Calculated properties

[r2SCAN] Ti4AuAg [P4/mmm] (remark: without LO-TO splitting): highest-frequency Γ mode without LO–TO splitting = 300 1/cm
[PBEsol] La2 Mg1 N1 Zn1 [P4/mmm], at 3 GPa (remark: without LO-TO splitting): highest-frequency Γ mode without LO–TO splitting = 583 1/cm
[r2SCAN] F6 Fr3 Sc1 [I4/m] (remark: without LO-TO splitting): highest-frequency Γ mode without LO–TO splitting = 490 1/cm
[r2SCAN] As2 S1 Sc3 [Immm], at 10 GPa (remark: without LO-TO splitting): highest-frequency Γ mode without LO–TO splitting = 333 1/cm
[rVV10] ordered InSbS1.5Se1.5 [R3m], -2% biaxial strain in the (0001) plane (remark: without LO-TO splitting): highest-frequency Γ mode without LO–TO splitting = 267 1/cm
[HSE06] Hf2RuZn [Fm-3m] (remark: without LO-TO splitting): highest-frequency Γ mode without LO–TO splitting = 179 1/cm
[HSE06] Cd2 Cs1 K1 Po2 S1 [Cm], +2.4% biaxial strain in the (001) plane (remark: without LO-TO splitting): highest-frequency Γ mode without LO–TO splitting = 293 1/cm
[HSE06] Bi1 O2 Y2 [I4/mmm], +4.5% uniaxial strain along [100] (remark: without LO-TO splitting): highest-frequency Γ mode without LO–TO splitting = 530 1/cm
[PBEsol] MgAl2O4 spinel [Fd-3m] (remark: without LO-TO splitting): highest-frequency Γ mode without LO–TO splitting = 742 1/cm [measured: highest zone-centre phonon 768 cm⁻¹ (cubic spinel, single crystal, confocal Raman)]
[PBEsol] CdZnSeTe [I212121], at 2 GPa (remark: without LO-TO splitting): highest-frequency Γ mode without LO–TO splitting = 215 1/cm
[r2SCAN] Fe2PbO4 [Fd-3m] (remark: not the ground state; without LO-TO splitting): highest-frequency Γ mode without LO–TO splitting = 589 1/cm
[HSE12s] Ni1 Si1 Ta1 [F-43m] (remark: without LO-TO splitting): highest-frequency Γ mode without LO–TO splitting = 314 1/cm
[PBEsol] Ga2 Ge1 O4 [Ama2], +1% biaxial strain in the (010) plane (remark: without LO-TO splitting): highest-frequency Γ mode without LO–TO splitting = 822 1/cm
[PBEsol] Mg2 O3 Zn1 [Cc], -1.2% biaxial strain in the (001) plane (remark: without LO-TO splitting): highest-frequency Γ mode without LO–TO splitting = 554 1/cm
[PBEsol] Ca4 Cl1 Sb1 Te2 [I4/mmm] (remark: without LO-TO splitting): highest-frequency Γ mode without LO–TO splitting = 192 1/cm
[HSE06] In2TaAsO8 [Cmmm] (remark: without LO-TO splitting): highest-frequency Γ mode without LO–TO splitting = 843 1/cm